{"formula": "beta-K2SO4-type thallium selenate(1 0 1) surface", "xc": "r2SCAN+rVV10", "remark": "perhaps lowered by a distortion", "surface energy [J/m²]": 0.23}
{"formula": "Ca2Ge", "sg": "Pnma", "case": "(210) surface", "xc": "r2SCAN+rVV10", "surface energy [J/m²]": 0.91}
{"formula": "AsHfS", "sg": "No. 71", "xc": "r2SCAN+rVV10", "bulk modulus [GPa]": 117}
{"formula": "Sr22Nb10O47", "sg": "P1", "xc": "r2SCAN", "formation energy [eV per atom]": -3.14}
{"formula": "SZO", "sg": "No. 63", "xc": "r2SCAN+rVV10", "density [g/cm³]": 5.46, "energy above competing phases [meV/atom]": 7, "cohesive energy [eV/atom]": 6.94, "observed": "SrZrO3 (Pnma): density = 5.48 g/cm³"}
{"formula": "InS3Sm", "sg": "No. 161", "xc": "HSE06", "remark": "4f levels left out", "computed least direct gap [eV]": 2.61, "computed band gap with spin-orbit coupling [eV]": 2.55}
{"formula": "Rh5Sc2Si", "sg": "No. 55", "xc": "r2SCAN", "bulk modulus [GPa]": 200}
{"formula": "K3TaTe2Se2", "sg": "Fmm2", "xc": "r2SCAN+rVV10", "flatness of the equilibrium shape": 1.041}
{"formula": "Hg2S4Si(0 0 1) surface", "sg": "No. 121", "xc": "r2SCAN+rVV10", "remark": "may be polar", "surface energy [J/m²]": 1.18}
{"formula": "Sr2TiO4", "sg": "Pbam", "xc": "r2SCAN", "volume [Å³ per atom]": 13.8, "observed": "Sr2TiO4 (I4/mmm): volume = 13.58 Å³/atom (diffraction)"}
{"formula": "AlInMgO4", "sg": "No. 63", "xc": "r2SCAN", "formation energy [eV per atom]": -2.60}
{"formula": "AlLiO4Ti", "sg": "No. 74", "xc": "r2SCAN", "volume [Å³ per atom]": 9.8}
{"formula": "O8SnTi3", "sg": "No. 113", "xc": "r2SCAN", "density [g/cm³]": 4.99, "energy above competing phases [meV/atom]": 29, "cohesive energy [eV/atom]": 6.27}
{"formula": "Cd2O5Te", "sg": "No. 15", "xc": "r2SCAN", "mass that the first step gives off as O2 [%]": 1.5}
{"formula": "Bi3ScS6", "sg": "R-3", "case": "Fe on Sc's site", "xc": "r2SCAN, against HSE06's band edges", "defect's donor level, below the conduction-band bottom [eV]": 1.85, "defect's acceptor level, above the valence-band top [eV]": 1.44, "defect's deepest level, from the nearer band edge [eV]": 1.00}
{"formula": "AsK2P2(1 1 1) surface", "sg": "No. 69", "xc": "r2SCAN+rVV10", "semilocal electron affinity [eV]": 2.04, "semilocal ionisation energy [eV]": 2.79}
{"formula": "TaBeZn", "sg": "Imma", "xc": "r2SCAN", "density [g/cm³]": 10.87, "energy above competing phases [meV/atom]": 36, "cohesive energy [eV/atom]": 4.58, "states at Fermi level [per eV per atom]": 0.35}
{"formula": "rutile-type silica", "xc": "r2SCAN", "shear modulus [GPa]": 226, "Young's modulus [GPa]": 546, "observed": "shear modulus = 220.3 GPa (stishovite), Young's modulus = 536.2 GPa (stishovite)"}
{"formula": "Co2TaTe2", "sg": "No. 55", "xc": "r2SCAN+rVV10", "net magnetic moment [μB per atom]": 0.00}
{"formula": "PbSi7", "sg": "P-43m", "xc": "r2SCAN+rVV10", "bulk modulus [GPa]": 84}
{"formula": "Ca7O32ReSn16", "sg": "No. 8", "xc": "r2SCAN", "formation energy [eV per atom]": -1.95}
{"formula": "AlBi2ClS4", "sg": "No. 12", "xc": "HSE06+D3", "volume [Å³ per atom]": 20.9}
{"formula": "CdMgSe2", "sg": "No. 33", "xc": "HSE06", "volume [Å³ per atom]": 27.6}
{"formula": "Bi6O12W", "sg": "No. 148", "xc": "HSE06", "computed least direct gap [eV]": 3.66, "computed band gap with spin-orbit coupling [eV]": 2.82}